First-principles data

Experiment gives SiP2 (phase not stated) a bulk modulus of 128.4 GPa (298 K).
Q: What does r2SCAN give for pyrite-type SiP2 [Pa-3, #205]?
A: The shear modulus is 89.1 GPa, the Young's modulus E is 214 GPa, the lateral contraction ratio ν is 0.20, the ρ is 3.19 g/cm3, the K is 120 GPa and the universal anisotropy index (5G_V/GR + KV/KR − 6) is 0.16.

Task: estimate the r2SCAN result for kingstonite (Rh3S4).
Answer: shear modulus 80.6 GPa, Young's modulus E 207 GPa, lateral contraction ratio ν 0.28, ρ 6.48 g/cm3, K 159 GPa and universal anisotropy index (5G_V/GR + KV/KR − 6) 0.18

Q: What does r2SCAN+rVV10 give for monoclinic SrSb2O4 [C2/m, #12]?
A: The shear modulus is 16.4 GPa, the Young's modulus E is 40.4 GPa, the lateral contraction ratio ν is 0.23, the ρ is 5.22 g/cm3, the K is 18.8 GPa and the universal anisotropy index (5G_V/GR + KV/KR − 6) is 4.5.

Task: estimate the r2SCAN+rVV10 result for triclinic YPSe2S2 [P-1, #2].
Answer: shear modulus 12.4 GPa, Young's modulus E 31.7 GPa, lateral contraction ratio ν 0.28, ρ 3.82 g/cm3, K 20.3 GPa and universal anisotropy index (5G_V/GR + KV/KR − 6) 2.5

Experimentally, Gd2Ti2O7 (Fd-3m) has a density of 6660 kg/m³ and a bulk modulus of 176 GPa (high-pressure X-ray diffraction).
Task: estimate the r2SCAN result for Gd2Ti2O7 [Cmc21].
Answer: shear modulus 56.4 GPa, Young's modulus E 151 GPa, lateral contraction ratio ν 0.34, ρ 6.55 g/cm3, K 143 GPa and universal anisotropy index (5G_V/GR + KV/KR − 6) 1.5

As measured, CoSb3 (Im-3) has a shear modulus of 61 GPa (skutterudite, 298 K, 99% dense), a Young's modulus of 148 GPa (ultrasound and nanoindentation), a Poisson's ratio of 0.23 (skutterudite, 298 K, 99% dense), a density of 7.64 g/cm³ (skutterudite, 298 K, X-ray density) and a bulk modulus of 81 GPa (skutterudite).
Q: What does r2SCAN give for CoSb3 [Im-3]?
A: The shear modulus is 65.9 GPa, the Young's modulus E is 160 GPa, the lateral contraction ratio ν is 0.21, the ρ is 7.59 g/cm3, the K is 92.1 GPa and the universal anisotropy index (5G_V/GR + KV/KR − 6) is 0.15.

Q: What does r2SCAN give for tetragonal BiGaNi2Ti2 [I-42d, #122]?
A: The shear modulus is 71.9 GPa, the Young's modulus E is 182 GPa, the lateral contraction ratio ν is 0.27, the ρ is 8.15 g/cm3, the K is 131 GPa and the universal anisotropy index (5G_V/GR + KV/KR − 6) is 0.00.

Q: What does r2SCAN give for monoclinic Pd2AgTe2 [C2/m, #12]?
A: The shear modulus is 10.4 GPa, the Young's modulus E is 29.2 GPa, the lateral contraction ratio ν is 0.41, the ρ is 8.72 g/cm3, the K is 33.7 GPa and the universal anisotropy index (5G_V/GR + KV/KR − 6) is 3.3.

Task: estimate the r2SCAN result for Pd4Ge [P-1].
Answer: shear modulus 36.1 GPa, Young's modulus E 101 GPa, lateral contraction ratio ν 0.40, ρ 11.1 g/cm3, K 163 GPa and universal anisotropy index (5G_V/GR + KV/KR − 6) 1.6

Q: What does r2SCAN give for full-Heusler GaFeCo2?
A: The shear modulus is 105 GPa, the Young's modulus E is 269 GPa, the lateral contraction ratio ν is 0.28, the ρ is 8.86 g/cm3, the K is 203 GPa and the universal anisotropy index (5G_V/GR + KV/KR − 6) is 1.1.

Task: estimate the r2SCAN result for trigonal Ir2ScO6 [P-31m, #162].
Answer: shear modulus 51.5 GPa, Young's modulus E 141 GPa, lateral contraction ratio ν 0.37, ρ 8.56 g/cm3, K 182 GPa and universal anisotropy index (5G_V/GR + KV/KR − 6) 1.9

Q: What does r2SCAN give for tetragonal InTi2HfN [P4/mmm, #123]?
A: The shear modulus is 61.5 GPa, the Young's modulus E is 163 GPa, the lateral contraction ratio ν is 0.33, the ρ is 8.52 g/cm3, the K is 156 GPa and the universal anisotropy index (5G_V/GR + KV/KR − 6) is 0.82.